Calculated properties

According to SevenNet-0 (machine-learned potential), Ru3Co2Ga5 [R-3m] has a second-order elastic constant C44 of 51.35 GPa.

According to MACE-MPA-0 (machine-learned potential), CaCu2SnSe4 [I-4] has a second-order elastic constant C44 of 12.76 GPa.

At the PET-OMAD-S (machine-learned potential) level, BaTaTe3 [P63/mmc] shows a second-order elastic constant C44 of 8.10 GPa.

According to SevenNet-l3i5 (machine-learned potential), Sr2FeTaO6 [P4/mmm] has a second-order elastic constant C44 of 76.78 GPa, a Poisson's ratio from the Hill-averaged bulk and shear moduli of 0.257, a longitudinal sound velocity v_l (polycrystalline) of 6.438 km/s, a transverse elastic wave velocity in the polycrystal of 3.681 km/s and a Debye temperature (elastic) of 516.8 K.

At the PET-OMat-S (machine-learned potential) level, CsTi2P2 [I4/mmm] shows a second-order elastic constant C44 of 8.38 GPa, a Poisson's ratio from the Hill-averaged bulk and shear moduli of 0.288, a longitudinal sound velocity v_l (polycrystalline) of 3.777 km/s, a transverse elastic wave velocity in the polycrystal of 2.062 km/s and a Debye temperature (elastic) of 227.9 K.

At the PET-MAD-S 1.6 (machine-learned potential) level, Ti3Mo3C2N4 [P3m1] shows a second-order elastic constant C44 of 205.4 GPa, a Poisson's ratio from the Hill-averaged bulk and shear moduli of 0.248, a longitudinal sound velocity v_l (polycrystalline) of 8.582 km/s, a transverse elastic wave velocity in the polycrystal of 4.968 km/s and a Debye temperature (elastic) of 758.7 K.

At the PET-OMat-S (machine-learned potential) level, ordered W0.5Mo0.5N [P-3m1] shows a second-order elastic constant C44 of 279.2 GPa.

According to MACE-MPA-0 (machine-learned potential), InGa3Al2N6 [P3m1] has a second-order elastic constant C44 of 74.25 GPa, a Poisson's ratio from the Hill-averaged bulk and shear moduli of 0.264, a Vickers hardness (empirical model) of 13.71 GPa, a longitudinal sound velocity v_l (polycrystalline) of 7.289 km/s, a transverse elastic wave velocity in the polycrystal of 4.125 km/s and a Debye temperature (elastic) of 596.8 K.

At the SevenNet-l3i5 (machine-learned potential) level, Sc2PbSnO6 [R-3] shows a second-order elastic constant C44 of 46.30 GPa, a Poisson's ratio from the Hill-averaged bulk and shear moduli of 0.295, a longitudinal sound velocity v_l (polycrystalline) of 5.651 km/s, a transverse elastic wave velocity in the polycrystal of 3.046 km/s and a Debye temperature (elastic) of 414.4 K.

According to PET-MAD-S 1.6+D3(BJ) (machine-learned potential), In2GaAl3N6 [P31m] (P31m order with 33% unlike pairs) has a second-order elastic constant C44 of 77.55 GPa, a maximum zone-centre phonon frequency ω_max of the modelled cell of 825.0 1/cm, a relative energy vs. the P31m ordering with 67% heteroatomic pairs of 13.97 meV atom⁻¹, a Poisson's ratio from the Hill-averaged bulk and shear moduli of 0.284, a Vickers hardness (empirical model) of 14.16 GPa and a longitudinal sound velocity v_l (polycrystalline) of 7.647 km/s.

According to GGA-PBEsol, In2GaAlSe6 [P-6m2] (remark: doubtful) has a second-order elastic constant C44 of 29.49 GPa, a Poisson's ratio from the Hill-averaged bulk and shear moduli of 0.364, a longitudinal sound velocity v_l (polycrystalline) of 4.073 km/s, a transverse elastic wave velocity in the polycrystal of 1.883 km/s and a Debye temperature (elastic) of 217.9 K.

At the GGA-PBEsol level, MnCdC2O6 [R-3] shows a second-order elastic constant C44 of 36.73 GPa, a largest atomic spin magnetic moment of 4.136 μ_B, a Poisson's ratio from the Hill-averaged bulk and shear moduli of 0.335, a longitudinal sound velocity v_l (polycrystalline) of 5.974 km/s, a transverse elastic wave velocity in the polycrystal of 2.977 km/s and a Debye temperature (elastic) of 451.3 K.

According to PET-OMat-S (machine-learned potential), ScAlP2 [R3m] has a second-order elastic constant C44 of 7.14 GPa, a Poisson's ratio from the Hill-averaged bulk and shear moduli of 0.386, a longitudinal sound velocity v_l (polycrystalline) of 6.152 km/s, a transverse elastic wave velocity in the polycrystal of 2.653 km/s and a Debye temperature (elastic) of 311.8 K.

At the MACE-MPA-0 (machine-learned potential) level, HgMgC2O6 [R-3] shows a second-order elastic constant C44 of 15.00 GPa, a Poisson's ratio from the Hill-averaged bulk and shear moduli of 0.373, a longitudinal sound velocity v_l (polycrystalline) of 5.058 km/s, a transverse elastic wave velocity in the polycrystal of 2.274 km/s and a Debye temperature (elastic) of 342.8 K.

According to PET-OMAD-S (machine-learned potential), TaNb5CN5 [P3m1] has a second-order elastic constant C44 of 186.7 GPa, a Poisson's ratio from the Hill-averaged bulk and shear moduli of 0.300, a longitudinal sound velocity v_l (polycrystalline) of 6.990 km/s, a transverse elastic wave velocity in the polycrystal of 3.738 km/s and a Debye temperature (elastic) of 565.0 K.

According to MACE-MPA-0 (machine-learned potential), SrAl2HfO6 [P-3m1] has a second-order elastic constant C44 of 97.65 GPa.

According to PET-OMat-S (machine-learned potential), In5Al2P4As3 [R3m] has a second-order elastic constant C44 of 27.28 GPa.

At the PET-MAD-S 1.6+D3(BJ) (machine-learned potential) level, In2GaAl2P5 [R3m] shows a second-order elastic constant C44 of 34.85 GPa.

According to PET-OMat-S (machine-learned potential), ordered Ge1.5Si1.5N4 [R3] has a second-order elastic constant C44 of 108.6 GPa, a Poisson's ratio from the Hill-averaged bulk and shear moduli of 0.264, a Vickers hardness (empirical model) of 18.41 GPa, a longitudinal sound velocity v_l (polycrystalline) of 9.082 km/s, a transverse elastic wave velocity in the polycrystal of 5.146 km/s and a Debye temperature (elastic) of 773.8 K.

At the PET-OMat-S (machine-learned potential) level, MnNi2 [P-3m1] shows a second-order elastic constant C44 of 81.00 GPa, a Poisson's ratio from the Hill-averaged bulk and shear moduli of 0.283, a longitudinal sound velocity v_l (polycrystalline) of 5.807 km/s, a transverse elastic wave velocity in the polycrystal of 3.196 km/s and a Debye temperature (elastic) of 480.5 K.

At the SevenNet-l3i5 (machine-learned potential) level, zinc silicon nitride [P3m1] shows a second-order elastic constant C44 of 66.93 GPa, a Poisson's ratio from the Hill-averaged bulk and shear moduli of 0.307, a longitudinal sound velocity v_l (polycrystalline) of 7.825 km/s, a transverse elastic wave velocity in the polycrystal of 4.130 km/s and a Debye temperature (elastic) of 622.2 K.

According to DFT-LDA, fcc gold has a second-order elastic constant C44 of 37.52 GPa, a Poisson's ratio from the Hill-averaged bulk and shear moduli of 0.438, a longitudinal sound velocity v_l (polycrystalline) of 3.411 km/s, a transverse elastic wave velocity in the polycrystal of 1.130 km/s and a Debye temperature (elastic) of 149.9 K. Experimentally, it has a C44 of 42 GPa (fcc, 298 K), a Poisson's ratio of 0.42 (fcc), a longitudinal speed of sound of 3240 m/s (293 K, hard-drawn), a transverse speed of sound of 1.2 km/s (polycrystal, 295 K) and a Debye temperature of 162 K (fcc).

At the r2SCAN meta-GGA level, NaCl-type tin antimonide shows a second-order elastic constant C44 of 20.50 GPa, a Poisson's ratio from the Hill-averaged bulk and shear moduli of 0.271, a longitudinal sound velocity v_l (polycrystalline) of 3.789 km/s, a transverse elastic wave velocity in the polycrystal of 2.124 km/s and a Debye temperature (elastic) of 229.3 K. In the lab, SnSb (rhombohedral, incommensurately modulated superlattice, R-3m) shows a Debye temperature of 208 K (calorimetric, specific heat).

According to GGA-PBE, W [Im-3m] has a second-order elastic constant C44 of 142.9 GPa, a Poisson's ratio from the Hill-averaged bulk and shear moduli of 0.292, a longitudinal sound velocity v_l (polycrystalline) of 5.156 km/s, a transverse elastic wave velocity in the polycrystal of 2.795 km/s and a Debye temperature (elastic) of 367.3 K. Measurements on it find a C44 of 160.72 GPa (bcc, single crystal, 300 K, adiabatic), a Poisson's ratio of 0.28 (polycrystal, 295 K), a longitudinal speed of sound of 5.22 km/s (ultrasonic), a transverse speed of sound of 2840 m/s (bcc) and a Debye temperature of 310 K (bcc, mean value).

At the MACE-MPA-0 (machine-learned potential) level, Y2InSn5 [I4/mmm] shows a second-order elastic constant C44 of 26.22 GPa, a Poisson's ratio from the Hill-averaged bulk and shear moduli of 0.344, a longitudinal sound velocity v_l (polycrystalline) of 3.439 km/s, a transverse elastic wave velocity in the polycrystal of 1.677 km/s and a Debye temperature (elastic) of 189.1 K.

According to PET-OMAD-S (machine-learned potential), Ti2NbCN2 [P3m1] has a second-order elastic constant C44 of 192.2 GPa, a Poisson's ratio from the Hill-averaged bulk and shear moduli of 0.246, a longitudinal sound velocity v_l (polycrystalline) of 8.656 km/s, a transverse elastic wave velocity in the polycrystal of 5.025 km/s and a Debye temperature (elastic) of 773.0 K.

According to GFN1-xTB (tight binding), HfSi7C8 [P3m1] has a second-order elastic constant C44 of -6.94 GPa.

At the MACE-MPA-0 (machine-learned potential) level, GaY2N3 [P3m1] shows a second-order elastic constant C44 of 48.28 GPa, a Poisson's ratio from the Hill-averaged bulk and shear moduli of 0.376, a longitudinal sound velocity v_l (polycrystalline) of 5.149 km/s, a transverse elastic wave velocity in the polycrystal of 2.293 km/s and a Debye temperature (elastic) of 303.9 K.

At the PET-OMat-S (machine-learned potential) level, Hf4TiGeSi2O16 [P-4m2] shows a second-order elastic constant C44 of 73.05 GPa, a Poisson's ratio from the Hill-averaged bulk and shear moduli of 0.320, a longitudinal sound velocity v_l (polycrystalline) of 6.842 km/s, a transverse elastic wave velocity in the polycrystal of 3.519 km/s and a Debye temperature (elastic) of 519.3 K.

According to GGA-PBE, HgSiNAs [P3m1] has a second-order elastic constant C44 of 21.91 GPa, a Poisson's ratio from the Hill-averaged bulk and shear moduli of 0.302, a longitudinal sound velocity v_l (polycrystalline) of 4.205 km/s, a transverse elastic wave velocity in the polycrystal of 2.240 km/s and a Debye temperature (elastic) of 277.5 K.

According to PET-OMAD-S (machine-learned potential), HfMoN2 [P-6m2] has a second-order elastic constant C44 of 129.4 GPa, a Poisson's ratio from the Hill-averaged bulk and shear moduli of 0.311, a longitudinal sound velocity v_l (polycrystalline) of 6.132 km/s, a transverse elastic wave velocity in the polycrystal of 3.211 km/s and a Debye temperature (elastic) of 487.9 K.

According to PET-OMat-S (machine-learned potential), CrTiMoN3 [P3m1] has a second-order elastic constant C44 of 112.6 GPa, a Poisson's ratio from the Hill-averaged bulk and shear moduli of 0.341, a longitudinal sound velocity v_l (polycrystalline) of 7.337 km/s, a transverse elastic wave velocity in the polycrystal of 3.602 km/s and a Debye temperature (elastic) of 568.8 K.